Computed values

In experiments on TlTaS3 (Pnma), the band gap is 0.78 eV (chain structure of edge-sharing double octahedra, powder, optical measurement). With HSE06, corrected for spin-orbit coupling, we obtain for TlTaS₃ (#62) a theoretical direct band gap of 1.24 eV.
With r²SCANh, we obtain for spinel CdIn2O4 (Fd-3m) a theoretical direct band gap of 2.46 eV.
Experiment gives Ba3V2O8 (R-3m) a band gap of 3.57 eV (powder, UV-vis diffuse reflectance). With B3LYP, we obtain for gurimite (barium orthovanadate) a theoretical direct band gap of 5.84 eV.
Calculations on γ-germanium(IV) nitride (#227) (on the r2SCAN structure) with CAM-B3LYP yield a theoretical direct band gap of 6.49 eV.
With HSE06+D3, we obtain for Ruddlesden–Popper Sr₃Ti₂O₇ (#139) a theoretical direct band gap of 3.80 eV.
Calculations on aluminum tribromide (AlBr₃) (#14) with PBE0 (remark: it relaxed far from the starting structure) yield a theoretical direct band gap of 6.37 eV.
With MS2, we obtain for NaVSi₂O₆ (#15) a theoretical direct band gap of 1.36 eV.
Measurements on RbSb (P212121) find a band gap of 0.88 eV. Calculations on RbSb (#19) with PBE0 yield a theoretical direct band gap of 1.73 eV.
In experiments on CdSnAs2 (I-42d), the band gap is 0.26 eV (chalcopyrite, 0 K). With PBE0, we obtain for chalcopyrite cadmium tin arsenide a theoretical direct band gap of 0.76 eV.
Calculations on Rb2CuVS4 (Fddd) (on the r2SCAN+rVV10 structure) with G₀W₀@r²SCAN, plus r²SCAN's shift by spin-orbit coupling yield a theoretical direct band gap of 2.75 eV.
When NdFeO3 (Pnma) is measured, the optical gap is 2.06 eV (orthorhombic). Calculations on orthorhombic neodymium orthoferrite (on the r2SCAN+U structure) with mTASK (remark: 4f levels left out) yield a theoretical direct band gap of 2.99 eV.
Measurements on TlS (α-NaFeO2 type, R-3m) find an optical gap of 1.0 eV (normal conditions, approximate, optical absorption). Calculations on tetragonal thallium monosulfide (#140) (on the r2SCAN+rVV10 structure) with HSE yield a theoretical direct band gap of 1.48 eV.
Calculations on orthorhombic dicalcium germanide with HSEsol yield a theoretical direct band gap of 0.71 eV.
In the lab, YTaO4 (C2/c) shows a band gap of 5.0 eV (transmittance). With LC-ωPBE, we obtain for M'-yttrium tantalate (on the r2SCAN structure) a theoretical direct band gap of 11.83 eV.
In experiments on TlCl (Pm-3m), the smallest direct gap is 3.41 eV (CsCl structure, 4.2 K, X6+ to X6-). Calculations on TlCl (Pm-3m) (on the r2SCAN+rVV10 structure) with PBE0 yield a theoretical direct band gap of 3.37 eV.
Measurements on KIO3 (P1) find an optical gap of 4.02 eV (single crystal, 298 K, optical absorption edge). Calculations on rhombohedral potassium iodate with r²SCANh yield a theoretical direct band gap of 3.73 eV.
As measured, CeFe4P12 (Im-3) has a band gap of 0.1 eV (filled skutterudite, NMR). Calculations on filled skutterudite CeFe₄P₁₂ (#204) (on the r2SCAN structure) with DD-RSH-CAM with spin-orbit coupling yield a theoretical direct band gap of 1.28 eV.
Calculations on RbInS₂ (#15) with HSE yield a theoretical direct band gap of 3.22 eV.
In experiments on RbCuZrS3 (Cmcm), the band gap is 1.44 eV (diffuse reflectance). With B3LYP, we obtain for RbCuZrS₃ (#63) (on the r2SCAN structure) a theoretical direct band gap of 1.89 eV.
Experiment gives NaF (Fm-3m) a band gap of 11.6 eV (NaCl structure). With LC-ωPBE, we obtain for rocksalt sodium fluoride (on the r2SCAN structure) a theoretical direct band gap of 14.43 eV.
Calculations on delta-cesium tin triiodide (on the r2SCAN+rVV10 structure) with an optimally tuned hybrid with spin-orbit coupling yield a theoretical direct band gap of 3.39 eV.
Calculations on low-temperature germanium(IV) sulfide (#43) with r²SCAN0 yield a theoretical direct band gap of 4.67 eV.
In the lab, BaSe (Fm-3m) shows a smallest direct gap of 3.66 eV (NaCl type, single crystal, 2 K, direct gap at X point). With HSE06+D3, we obtain for rocksalt barium selenide a theoretical direct band gap of 2.95 eV.
In the lab, LaGaO3 (Pnma) shows a band gap of 4.4 eV (orthorhombic perovskite). With QSGW, we obtain for orthorhombic LaGaO3 (Pnma) (on the r2SCAN structure) a theoretical direct band gap of 7.25 eV.
With QSGW, we obtain for Rb2In2(Te4O10)(TeO3)2 (P-1) (on the r2SCAN structure) a theoretical direct band gap of 6.36 eV.
In experiments on LiGaS2 (Pna21), the band gap is 3.93 eV (300 K, optical absorption). With HSE, we obtain for LiGaS2 (Pna21) (on the r2SCAN structure) a theoretical direct band gap of 4.25 eV.
In the lab, KI (Fm-3m) shows a band gap of 6.0 eV (rocksalt). Calculations on potassium iodide (KI) (#225) with optB88-vdW yield a theoretical direct band gap of 3.92 eV.
Calculations on samarium orthophosphate (SmPO₄) (#14) with HSEsol (remark: 4f levels left out) yield a theoretical direct band gap of 7.68 eV.
When Sm4GaSbS9 (Aea2) is measured, the band gap is 2.23 eV (orthorhombic). Calculations on Sm₄GaSbS₉ (#41) (on the r2SCAN structure) with PBE0 (remark: 4f levels left out) yield a theoretical direct band gap of 3.81 eV.
In the lab, YPO4 (I41/amd) shows an optical gap of 8.55 eV (powder, 7 K, exciton peak in VUV luminescence excitation spectrum). Calculations on xenotime YPO4 (I41/amd) (on the r2SCAN structure) with HSE yield a theoretical direct band gap of 8.03 eV.
Calculations on BaMnO3 (P63mc) with rev-vdW-DF2 yield a theoretical direct band gap of 1.92 eV.
In experiments on ZnGa2Se4 (I-4), the band gap is 2.2 eV (defect chalcopyrite, 298 K, approximate). Calculations on defect chalcopyrite zinc gallium selenide with revTPSS yield a theoretical direct band gap of 1.65 eV.